{"compound": "BeZnSiGeAs4", "space_group": "C2", "method": "HSE", "calculated bandgap energy [eV]": 1.43}
{"compound": "Hf3Ge2", "space_group": "P4/mbm", "system": "(101) slab, film thickness 6.5 Å", "method": "optB88-vdW", "workfunction [eV]": 3.88}
{"compound": "ScB4", "space_group": "P4/mbm", "method": "GGA-PBEsol", "volume per atom [Å³ per atom]": 9.3}
{"compound": "SrS2", "space_group": "C2/c", "system": "neutral S vacancy, 24-atom cell", "experiment": "SrS2 (C2/c): band gap = 2.47 eV (nanostructure, diffuse reflectance)", "method": "r²SCAN+D3(BJ)-ATM", "calculated maximum gap around the Fermi energy [eV]": 1.731, "calculated ε(lowest unoccupied) − ε(highest occupied) [eV]": 1.731}
{"compound": "Ag2Al3", "space_group": "R-3m", "system": "(10-11) slab, film thickness 10.2 Å", "method": "OFR2", "calculated bandgap energy [eV]": 0.00}
{"compound": "La2FeRhGe4", "space_group": "Pm", "method": "r²SCAN", "lattice parameter a [Å]": 4.262, "cell length b [Å]": 4.178, "c [Å]": 9.210, "calculated density [g/cm3]": 7.567, "mean NN distance [Å]": 2.623, "mean bond length at the Fe site for 4-fold coordination [Å]": 2.401}
{"compound": "Ta2AlC MAX phase", "space_group": "P63/mmc", "system": "(11-20) surface, 7.7 Å film", "method": "r²SCAN", "workfunction [eV]": 3.79}
{"compound": "RbCaCl3 (rubidium calcium chloride)", "space_group": "I4/mcm", "system": "(100) slab, film thickness 11.0 Å", "method": "r²SCAN", "E_vac − E_CBM [eV]": 1.76}
{"compound": "FeNi5P", "space_group": "P4/mmm", "method": "r²SCAN", "density of states N(E) averaged over approximately EF ± 0.4 eV [states/eV per atom]": 0.476, "spin polarization ratio near the Fermi energy [%]": -28.48, "highest spin moment of any atom [Bohr magnetons]": 3.411}
{"compound": "Ta2MoGa", "space_group": "P4/mmm", "system": "(110) slab, film thickness 9.4 Å", "method": "GGA-PBEsol", "surface formation energy [J/m²]": 2.18}
{"compound": "Mg2CuAs2O8", "space_group": "P-1", "system": "neutral magnesium vacancy defect (VMg), 26-atom cell, μi = μi(pure element)", "method": "r²SCAN", "remark": "doubtful", "energy of formation [eV]": 8.97}
{"compound": "Mn5Al", "space_group": "Cmmm", "system": "neutral manganese vacancy defect (VMn) (site 1 of 3), 36-site supercell", "method": "PBEsol+DMFT", "largest lasting magnetic moment of any d shell in the paramagnetic regime [Bohr magnetons]": 2.624, "instantaneous d-shell moment (maximum over sites) [Bohr magnetons]": 3.026}
{"compound": "Sc6ZnAl5", "space_group": "Cmmm", "system": "(010) surface, 14.2 Å film", "method": "r²SCAN", "surface formation energy [J/m²]": 1.38}
{"compound": "Nb6AlSn", "space_group": "Pm-3", "method": "r²SCAN", "heat of formation [eV per atom]": -0.22}
{"compound": "PtPd2Au", "space_group": "R-3m", "system": "(11-20) surface, 11.1 Å film", "method": "GGA-PBEsol", "workfunction [eV]": 5.07}
{"compound": "chalcopyrite AgGaS2", "space_group": "I-42d", "system": "Ni substituting for Ag, 1 in 8", "method": "GGA-PBEsol", "total spin magnetic moment of the cell [Bohr magnetons]": 1, "highest spin moment of any atom [Bohr magnetons]": 0.712}
{"compound": "RhAsS", "space_group": "Pca21", "system": "Ir substituting for Rh, 1 in 8", "method": "GGA-PBEsol", "substitution energy [eV]": 0.17}
{"compound": "TaIrAl", "space_group": "P-62m", "system": "manganese substitutional on iridium (MnIr) (next to 6 Al, 2 Ir and 3 Ta), 1-in-9 replacement", "method": "r²SCAN", "lattice parameter a [Å]": 7.396, "c [Å]": 2.926, "⟨d⟩ from the doped site to its 11 NNs [Å]": 2.652, "relative variation of the volume per atom [%]": -0.784}
{"compound": "GaAl2As3", "space_group": "Pm", "method": "HSE", "remark": "doubtful: it includes the strain energy of another functional's geometry", "heat of formation [eV per atom]": -0.58}
{"compound": "LiO2", "space_group": "P21/c", "system": "N substituting for O (4-fold site), 1 in 32", "method": "r²SCAN", "lattice parameter a [Å]": 4.638, "cell length b [Å]": 4.806, "c [Å]": 6.293, "average nearest-neighbor distance at the doped site [Å]": 1.202, "relative variation of the volume per atom [%]": 3.254}
{"compound": "Hf4BC3", "space_group": "Pm-3m", "system": "neutral hafnium interstitial (Hf(i)), 32-atom cell, μi = μi(pure element)", "method": "AM05", "remark": "doubtful: it includes the strain energy of another functional's geometry", "energy of formation [eV]": 7.50}
{"compound": "Cs2LiAgBr2Cl2", "space_group": "Pmm2", "method": "rVV10", "volume per atom [Å³ per atom]": 31.9}
{"compound": "KInSe", "space_group": "Cmcm", "method": "HSE", "conduction-band effective mass [m₀]": 0.11}
{"compound": "ZrRu6P4", "space_group": "P-6m2", "system": "neutral ruthenium vacancy defect (VRu) (4-fold site), 33-atom cell, μi = μi(pure element)", "method": "rev-vdW-DF2", "remark": "doubtful: it includes the strain energy of another functional's geometry", "energy of formation [eV]": 1.19}
{"compound": "CaHOAt", "space_group": "C2/m", "method": "GGA-PBEsol", "bulk elastic modulus [GPa]": 28}
{"compound": "CrGe (chromium monogermanide)", "space_group": "P6/mmm", "system": "(10-10) slab, film thickness 18.6 Å", "method": "HISS", "remark": "doubtful: it includes the strain energy of another functional's geometry", "surface formation energy [J/m²]": 1.82}
{"compound": "Pt6Cu5Al", "space_group": "Cmmm", "method": "r²SCAN", "density of states N(E) averaged over approximately EF ± 0.4 eV [states/eV per atom]": 0.567}
{"compound": "EuRhSi3", "space_group": "I4mm", "system": "neutral silicon vacancy defect (VSi) (5-fold site), 25-atom cell, μi = μi(pure element)", "method": "HSE", "remark": "doubtful: it includes the strain energy of another functional's geometry", "energy of formation [eV]": 1.84}
{"compound": "SrCaNi4Sn2", "space_group": "P-6m2", "method": "HSE", "single-crystal elastic constant C33 [GPa]": 85.88, "single-crystal elastic constant C44 [GPa]": 16.95, "isotropic Poisson ratio (VRH)": 0.298}
{"compound": "Zr2N2Te", "space_group": "P-3m1", "system": "neutral tellurium vacancy defect (VTe), 30-site supercell", "method": "SCAN+rVV10", "density of states N(E) averaged over approximately EF ± 0.4 eV [states/eV per atom]": 0.189}
{"compound": "BaSb2P", "space_group": "C2/m", "method": "HSE", "calculated bandgap energy [eV]": 0.35}
{"compound": "CaPdGa11", "space_group": "P-1", "system": "neutral gallium vacancy defect (VGa) (7-fold site), 26-atom cell, μi = μi(pure element)", "method": "WC", "remark": "doubtful: it includes the strain energy of another functional's geometry", "energy of formation [eV]": 0.13}